DFT results

WZ InP by PBE+D3(BJ) => bulk modulus 65 GPa [measured: InP (cubic, F-43m): bulk modulus 71 GPa]
SrSeS [Cc, #9] by DFT-r2SCAN => bulk modulus 40 GPa
AlB2-type MgB₂ by PET-OMAD-S (machine-learned potential) => bulk modulus 153 GPa [measured: bulk modulus 142.5 GPa (ceramic, resonant ultrasound spectroscopy)]
PbGe₃ [P3m1, #156] by PBE+D3(BJ) => bulk modulus 41 GPa
YSc₃GaN₅ [R3m, #160] by DFT-PBE => bulk modulus 187 GPa
CdHg4ZnS6 [Cm] by DFT-PBEsol => bulk modulus 63 GPa
ZnSiO₃ [Cm, #8] by SevenNet-l3i5+D3(BJ) (machine-learned potential) => bulk modulus 121 GPa [measured: ZnSiO3 (ilmenite): bulk modulus 216 GPa (K' assumed 4, static compression XRD)]
Sr₂PtSeO₆ [C2/m, #12] by DFT-PBEsol => bulk modulus 64 GPa
Hf₃ZrNb₂N₆ [P3m1, #156] by PET-OMat-S (machine-learned potential) => bulk modulus 253 GPa
Mg2TiSiO6 [R3] by DFT (LDA) => bulk modulus 193 GPa
WMoO₆ [P4/mmm, #123] by DFT-PBEsol => bulk modulus 236 GPa
Hf3WO8 [P-4m2] by PET-OMat-S (machine-learned potential) => bulk modulus 187 GPa
MnFeAlAs [P21] by PET-OMat-S (machine-learned potential) => bulk modulus 117 GPa
L21 Ru₂FeSn by DFT-r2SCAN => bulk modulus 220 GPa
α-Si₃N₄ by DFT-PBEsol => bulk modulus 227 GPa [measured: bulk modulus 228.5 GPa (powder, 295 K, X-ray diffraction under static compression to 48 GPa)]
SrFe2TiO6 [P4/mmm] by CHGNet 0.3.0 (machine-learned potential) => bulk modulus 183 GPa